Computed values

| Crystal | Symmetry | System | Functional | Remark | Result | experiment |
|---|---|---|---|---|---|---|
| NbMo₃ intermetallic | #166 | - | MACE-MPA-0 (machine-learned potential) | - | lowest zone-center optical phonon frequency (negative if imaginary) 157.7 cm-1 | - |
| HfTiC2 | Pmmn | +1.5% biaxial strain in the (010) plane | SevenNet-l3i5 (machine-learned potential) | - | strain-induced change in total energy 8.874 meV per atom; average in-plane stress (σ_xx + σ_yy)/2 (tensile > 0) 8.023 GPa | - |
| hexagonal gadolinium sesquioxide | #164 | ε_[11̄00] = -1.5%, uniaxial | rigid-ion Morse (force field) | without LO-TO splitting | highest-frequency Γ mode without LO–TO splitting 494 cm-1 | unstrained Gd2O3 (Ia-3): highest zone-centre phonon = 569 cm⁻¹ (powder, Raman) |
| Pt3Zn3Ge2 | Pm | -1.6% biaxial strain in the (001) plane | GGA-PBEsol | - | a-axis lattice constant 5.358 angstrom; b-axis lattice constant 3.906 angstrom; unit cell dimension c 5.933 angstrom; ρ 12.39 g/cm3; average nearest-neighbor distance ⟨d_NN⟩ 2.528 angstrom; shortest bond length from Ge to its first coordination sphere 2.501 angstrom | - |
| Ba2ZrSnO6 | Fm-3m | - | r2SCAN meta-GGA | - | E_form -3.06 eV atom⁻¹ | - |
| NiPd intermetallic | #221 | 1.5 GPa | GGA-PBE | - | total magnetic moment per atom 0.51 Bohr magnetons per atom | - |
| Hg₅S₃Se₂ | #160 | - | Stillinger-Weber (force field) | - | elastic modulus C44 19.63 GPa | - |
| SnSi₃C₄ | #215 | ε_[111] = -1.6%, uniaxial | GGA-PBEsol | - | average volume per atom 11.6 A^3/atom | - |
| K₂SnCl₆ (potassium chlorostannate) | #225 | 1 GPa | GGA-PBEsol | - | a-axis lattice constant 9.742 angstrom; ρ 2.942 g/cm3; average nearest-neighbor distance ⟨d_NN⟩ 2.654 angstrom; mean bond length between the Sn site and its 6 nearest neighbours 2.429 angstrom | K2SnCl6 (Fm-3m) at ambient pressure: density = 2.687 g/cm³ (specific gravity); K2SnCl6 (K2PtCl6 type (J1_1), Fm-3m) at ambient pressure: a = 9.99 Å |
| SiCO4 | C2221 | -3.6% uniaxial strain along [001] | GGA-PBEsol | - | average volume per atom 9.9 A^3/atom | - |
| Zr₂SnTiO₈ (zirconium tin titanium oxide) | #121 | - | MACE-MPA-0 (machine-learned potential) | - | average volume per atom 11.4 A^3/atom | - |
| L12 MnPt₃ | - | - | MACE-MPA-0 (machine-learned potential) | - | shear modulus (VRH average) 91.05 GPa; Young's modulus (Voigt–Reuss–Hill average) 242.6 GPa; elastic modulus C11 328.1 GPa; elastic modulus C12 197.6 GPa; elastic modulus C44 113.8 GPa; ν_VRH 0.332 | - |
| InBi (indium monobismuthide) | #71 | uniaxial ε_[100] = +1%, ε_⊥ = 0 | GGA-PBEsol | - | density of electronic states g(E) within roughly 0.2 eV on either side of the Fermi level 0.444 states/eV per atom; average v_F 11.40 10⁵ m/s; longitudinal stress in uniaxial tension (+) or compression (−) 1.042 GPa | - |
| Ag2H2OTe | Pm | - | mBJ | - | theoretical band gap 0.86 eV | - |
| CdSiO₃ (cadmium metasilicate) | #12 | 6 GPa | GGA-PBE | - | ρ 5.936 g/cm3; average nearest-neighbor distance ⟨d_NN⟩ 1.802 angstrom; mean bond length between the Cd site and its 3 nearest neighbours 2.177 angstrom | CdSiO3 (phase not stated) at ambient pressure: density = 4.928 g/cm³ |
| PdNi₂ intermetallic | #164 | - | GGA-PBE | - | theoretical band gap 0.00 eV | - |
| SiGe₉ | #44 | ε_biax = -1.5% in the (100) plane | GFN1-xTB (tight binding) | - | strain-induced change in total energy 4.344 meV per atom; average in-plane stress (σ_xx + σ_yy)/2 (tensile > 0) -1.896 GPa | - |
| SnC2Si9 | P3 | -1% biaxial strain in the (0001) plane | GFN1-xTB (tight binding) | - | hole effective mass (harmonic mean over directions) 0.712 m0; strain-induced change in total energy 2.858 meV per atom; average in-plane stress (σ_xx + σ_yy)/2 (tensile > 0) -2.536 GPa | - |
| Cs₆NiCdO₂ (cesium nickel cadmium oxide) | #187 | - | GGA-PBEsol | - | total magnetic moment per atom 0.09 Bohr magnetons per atom | - |
| ScAlN₂ (scandium aluminum nitride) | #166 | - | MACE-MPA-0 (machine-learned potential) | - | average volume per atom 10.0 A^3/atom | - |
| TiMoN (titanium molybdenum nitride) | #119 | - | PET-OMAD-S (machine-learned potential) | - | elastic modulus C44 89.35 GPa; ν_VRH 0.295; polycrystalline longitudinal elastic wave velocity v_l 6.924 km s⁻¹; polycrystalline shear wave velocity 3.733 km s⁻¹; Debye temperature from elastic constants 547.0 K | - |
| Zr | Fm-3m | - | GGA-PBEsol | - | density of electronic states g(E) within roughly 0.2 eV on either side of the Fermi level 1.431 states/eV per atom; average v_F 5.072 10⁵ m/s; Drude plasma energy ħω_p averaged over directions 6.880 eV; direction-averaged resistivity scaling figure of merit (ρ_0λ) 5.684 10⁻¹⁶ Ω m² | - |
| HfTa₂Nb₂N₅ (hafnium tantalum niobium nitride) | #166 | - | GGA-PBEsol | - | E_form -1.32 eV atom⁻¹ | - |
| Mo₃Ni intermetallic | #221 | lattice fixed to that of Fe₃Ni | GGA-PBEsol | - | total magnetic moment per atom 0.00 Bohr magnetons per atom | - |
| Zn5Se2Te3 | R3m | - | GGA-PBE | - | a-axis lattice constant 4.252 angstrom; unit cell dimension c 51.96 angstrom; ρ 5.313 g/cm3; average nearest-neighbor distance ⟨d_NN⟩ 2.569 angstrom; shortest bond length from Te to its first coordination sphere 2.635 angstrom; first-shell Te bond distance (max.) 2.674 angstrom | - |
| L12 lanthanum tristannide | - | ε_[001] = +0.75%, uniaxial | DFT-LDA | - | average v_F 6.026 10⁵ m/s; strain-induced change in total energy 0.267 meV per atom; longitudinal stress in uniaxial tension (+) or compression (−) 0.408 GPa | - |
| CaZnTi₂O₆ (calcium zinc titanium oxide) | #123 | - | DFT-LDA | - | theoretical band gap 0.83 eV | - |
| rutile titanium(IV) oxide | - | ε_biax = +0.5% in the (001) plane | GFN1-xTB (tight binding) | - | lowest zone-center optical phonon frequency (negative if imaginary) -173.6 cm-1 | - |
| Hf₄WSi₅ (hafnium tungsten silicide) | #166 | 3 GPa | GGA-PBEsol | - | ΔV/V_0 -2.037 % | - |
| Au5Zn | R32 | - | GGA-PBEsol | - | ρ 17.58 g/cm3; average nearest-neighbor distance ⟨d_NN⟩ 2.849 angstrom; a-axis lattice constant 4.946 angstrom; unit cell dimension c 14.05 angstrom; mean bond length between the Zn site and its 12 nearest neighbours 2.858 angstrom | - |
| calcium dicarbide-II | #15 | - | r2SCAN meta-GGA | - | lowest zone-center optical phonon frequency (negative if imaginary) 92.44 cm-1 | - |
| La₃AlP (lanthanum aluminum phosphide) | #221 | - | GGA-PBE | - | ν_VRH 0.254; polycrystalline longitudinal elastic wave velocity v_l 4.363 km s⁻¹; polycrystalline shear wave velocity 2.504 km s⁻¹; Debye temperature from elastic constants 253.5 K | - |